First-principles data

- trigonal InGa2Al3P6 [P3m1, no. 156]: HSE06 atomic volume 21 Å³/atom
- monoclinic Al2InGa5As7Sb [Pm, no. 6], -1% uniaxial strain along [001]: HSE06 calculated E_gap 0.5 eV
- KErO2 [R-3m], +1.6% uniaxial strain along [0001]: PBEsol (remark: doubtful: the cells may be in different spin or electronic states, so their differences needn't come from the stated change) lattice constant a 3.403 angstrom, ρ 6.330 g/cm³, mean nearest-neighbour distance 2.403 angstrom, minimum first-shell coordination distance d_min of K 2.780 angstrom, longest K–neighbour distance in the first coordination sphere 2.780 angstrom, average strain perpendicular to the loading direction -0.540 %; vs expt.: unstrained KErO2 (R-3m): a = 3.43, c = 18.58 Å; unstrained KErO2 (α-NaFeO2 type, R-3m): density 6.25 g/cm³ (X-ray density)
- tetragonal Li8Ag [I4/mmm, no. 139]: r2SCAN-L formation energy from the elements -0.1 eV/atom
- LaN2 [Fm-3m]: PBEsol (remark: doubtful) formation energy from the elements 0.4 eV/atom
- L12 CrPd3: LDA electronic DOS in a window of about ±0.4 eV centered on the Fermi energy 1.166 states/eV per atom, maximum local spin moment 2.659 μB
- tetragonal NbW4Mo5 [P4/mmm, no. 123], -1% uniaxial strain along [001]: PBEsol (remark: doubtful) electronic DOS in a window of about ±0.2 eV centered on the Fermi energy 0.589 states/eV per atom
- IrPb [P63/mmc]: r2SCAN+rVV10 formation energy from the elements 0.2 eV/atom
- orthorhombic InPS3 [Immm, no. 71]: r²SCAN (remark: doubtful: two programs disagree under PBEsol) conduction-band effective mass 0.78 m_0
- Hf2Se3 [R-3]: r²SCAN electronic DOS in a window of about ±0.2 eV centered on the Fermi energy 0.358 states/eV per atom
- hexagonal CrV2WN4 [P-6m2, no. 187], +1.5% uniaxial strain along [0001]: SOGGA electronic DOS in a window of about ±0.2 eV centered on the Fermi energy 0.536 states/eV per atom, E_strain 4.768 meV per atom, σ (uniaxial, tension positive) 11.96 GPa
- orthorhombic PtSe2 (platinum diselenide) [Pnnm, no. 58]: r²SCAN atomic volume 21 Å³/atom; vs expt.: PtSe2 (P-3m1): volume 20.18 Å³/atom (diffraction)
- AuSn2Bi [R-3m]: WC electronic DOS in a window of about ±0.2 eV centered on the Fermi energy 0.488 states/eV per atom, Fermi-surface average of vF 8.889 10⁵ m/s
- triclinic V3Se4 [P-1, no. 2], +2.25% uniaxial strain along [100]: PBEsol net magnetization 0.0 μB per atom
- La2FeTe [R-3m], on the lattice of La2GaTe: PBEsol+SOC calculated E_gap 0.0 eV
- tetragonal FeGa3 (iron trigallide) [P42/mnm, no. 136], +6.75% shear strain between [100] and [001]: HSE06 calculated E_gap 0.9 eV